rhombohedral Pb$_{4}$SSe$_{2}$Te [R3m] by DFT-r2SCAN → volume per atom 38.9 Å3/atom
monoclinic RuGe$_{2}$ [C2/m], +0.5% uniaxial strain along [100] by PET-MAD-S 1.6 (machine-learned potential) → volume per atom 15.6 Å3/atom
tetragonal ordered Ta$_{0.5}$Nb$_{0.5}$Mo$_{3}$ [P4/mmm] by DFT-HSE06 → volume per atom 15.9 Å3/atom
rhombohedral ZrCuNi$_{3}$Ga [R3m] by DFT-HSE06 → volume per atom 13.0 Å3/atom
orthorhombic MgHg$_{2}$Zn$_{2}$Se$_{5}$ [Imm2] by DFT-PBEsol → volume per atom 25.6 Å3/atom
Zr4Al7B [P-6m2] by PET-OMAD-S (machine-learned potential) → volume per atom 16.9 Å3/atom
tetragonal SrTiN$_{2}$ [P4/nmm] by DFT-PBEsol → volume per atom 14.2 Å3/atom
scheelite scandium orthovanadate, -0.75% biaxial strain in the (001) plane by SG4 → volume per atom 10.3 Å3/atom [experiment: unstrained ScVO4 (I41/amd): volume = 11.79 Å³/atom (296 K, diffraction)]
cubic CaMgZnAl [F$\bar{4}$3m] by DFT-HSE06 → volume per atom 21.5 Å3/atom
Al4BP5 [I-4m2] by PET-MAD-S 1.6 (machine-learned potential) → volume per atom 18.7 Å3/atom
cubic TiRuRhSn [F$\bar{4}$3m] by PET-MAD-S 1.6 (machine-learned potential) → volume per atom 15.5 Å3/atom
SrAl2Te4 [I422], -1.5% biaxial strain in the (001) plane by r2SCAN-L → volume per atom 32.8 Å3/atom
tetragonal La$_{2}$ZnO$_{2}$ [I4/mmm] by DFT-HSE06 → volume per atom 22.1 Å3/atom
monoclinic Al$_{2}$InB$_{2}$As$_{5}$ [Cm] by PET-MAD-S 1.6 (machine-learned potential) → volume per atom 19.8 Å3/atom
trigonal In$_{3}$PAs$_{2}$ [P3m1] by DFT (LDA) → volume per atom 26.9 Å3/atom
tetragonal HfNb$_{2}$CN$_{2}$ [I4mm] by optPBE-vdW → volume per atom 11.5 Å3/atom